- SnF2 in C2/c: HSE06+D3 computed smallest valence-to-conduction band separation at the same k-point 4.07 eV, mass density 4.98 g/cc [lab value: SnF2 (monoclinic, C2/c): density = 4.87 g/cm³ (single crystal)]
- K2BaGeSe4 in I-42m: HSEsol computed smallest valence-to-conduction band separation at the same k-point 2.72 eV, mass density 4.25 g/cc, energy relative to the most stable decomposition products 32 meV per atom
- rubidium vanadium oxide (Rb2V2O5) in C2/m: r²SCAN+rVV10 computed smallest valence-to-conduction band separation at the same k-point 1.29 eV
- rubidium bromide (RbBr3) in R-3m: HSE06 hybrid DFT computed smallest valence-to-conduction band separation at the same k-point 3.29 eV
- CoGeTe in P2_1/c: DFT (PBE) computed smallest valence-to-conduction band separation at the same k-point 0.55 eV [lab value: CoGeTe (orthorhombic, Pbca): band gap = 0.6 eV (approximate)]
- lithium manganese oxide (LiMn2O4) in Imma: r²SCAN+rVV10 computed smallest valence-to-conduction band separation at the same k-point 0.66 eV [lab value: LiMn2O4 (Fd-3m): band gap = 1.2 eV]
- barium protactinium oxide (BaPa2O6) in P6_3/mcm: r²SCANh computed smallest valence-to-conduction band separation at the same k-point 4.82 eV, mass density 6.82 g/cc, energy relative to the most stable decomposition products 99 meV per atom
- cesium mercury iodide (Cs2HgI4) in P2_1/m: HSE06 hybrid DFT computed smallest valence-to-conduction band separation at the same k-point 2.96 eV
- YAlWO6 in P312: HSE06 hybrid DFT computed smallest valence-to-conduction band separation at the same k-point 4.77 eV
- Na2LiMoF6 in P21/c: r²SCAN+U computed smallest valence-to-conduction band separation at the same k-point 4.81 eV
- lithium yttrium zirconium oxide (LiYZrO4) in Pmc2_1: r2SCAN meta-GGA computed smallest valence-to-conduction band separation at the same k-point 2.78 eV
- nickel technetium oxide (NiTc2O8) in P-3m1: r²SCAN+U computed smallest valence-to-conduction band separation at the same k-point 3.49 eV
- rubidium telluride (Rb2Te) in P6_3/mmc: HSE06 hybrid DFT computed smallest valence-to-conduction band separation at the same k-point 2.27 eV
- BaFeO2(OH) in Ima2: HSE06 hybrid DFT computed smallest valence-to-conduction band separation at the same k-point 3.56 eV
- potassium gold phosphide (K2AuP) in Cmcm: HSE06 hybrid DFT computed smallest valence-to-conduction band separation at the same k-point 1.49 eV, computed Eg (with SOC) 1.40 eV
- GaPO4 in I-4: r²SCAN0 computed smallest valence-to-conduction band separation at the same k-point 8.35 eV, mass density 3.04 g/cc, energy relative to the most stable decomposition products 7 meV per atom [lab value: GaPO4 (P3121): band gap = 7.1 eV, density = 3570 kg/m³]
- cobalt manganese selenide (CoMnSe2) in Pmc2_1: r²SCAN+rVV10 computed smallest valence-to-conduction band separation at the same k-point 0.76 eV
- LiTaO2F2 in Cmmm: HSE06 hybrid DFT computed smallest valence-to-conduction band separation at the same k-point 5.56 eV
- sodium cobalt ruthenium chloride (NaCoRuCl6) in P312: r²SCAN+U+rVV10 computed smallest valence-to-conduction band separation at the same k-point 0.56 eV
- thallium cadmium hafnium fluoride (TlCdHfF7) in Cmcm: HSE06 hybrid DFT computed smallest valence-to-conduction band separation at the same k-point 6.36 eV
- manganese fluoride (MnF2) in Fd-3m: r²SCAN+U computed smallest valence-to-conduction band separation at the same k-point 4.52 eV [lab value: MnF2 (rutile, P42/mnm): band gap = 9.0 eV]
- α-CdSO4: HSE06 hybrid DFT computed smallest valence-to-conduction band separation at the same k-point 5.56 eV
- bismuth gold sulfide (BiAu3S3) in P-3m1: HSE06 hybrid DFT computed smallest valence-to-conduction band separation at the same k-point 1.80 eV
- rubidium tantalum niobium selenide (Rb6TaNbSe8) in F-43m: HSE06 hybrid DFT computed smallest valence-to-conduction band separation at the same k-point 3.44 eV, mass density 1.99 g/cc
- Cs2PdBr4 in P42/mnm: HSE06 hybrid DFT computed smallest valence-to-conduction band separation at the same k-point 2.68 eV
- Ba3GeCl2 in Fddd, no spin: HSEsol computed smallest valence-to-conduction band separation at the same k-point 0.41 eV, mass density 4.28 g/cc
- MoClF2 in Imma: r2SCAN meta-GGA computed smallest valence-to-conduction band separation at the same k-point 1.96 eV
- silver manganese iron selenide (AgMn2FeSe4) in I-42m: HSE06 hybrid DFT computed smallest valence-to-conduction band separation at the same k-point 1.62 eV
- double perovskite Sr2MgOsO6: HSE06 hybrid DFT computed smallest valence-to-conduction band separation at the same k-point 0.15 eV
- BaSrH3Cl in P3m1: HSE06 hybrid DFT computed smallest valence-to-conduction band separation at the same k-point 3.25 eV
- BaSiO3 in P2_12_12_1: DFT (PBE) computed smallest valence-to-conduction band separation at the same k-point 4.75 eV
- K3Ba2SrBi3 in Imm2: HSE06 hybrid DFT computed smallest valence-to-conduction band separation at the same k-point 1.33 eV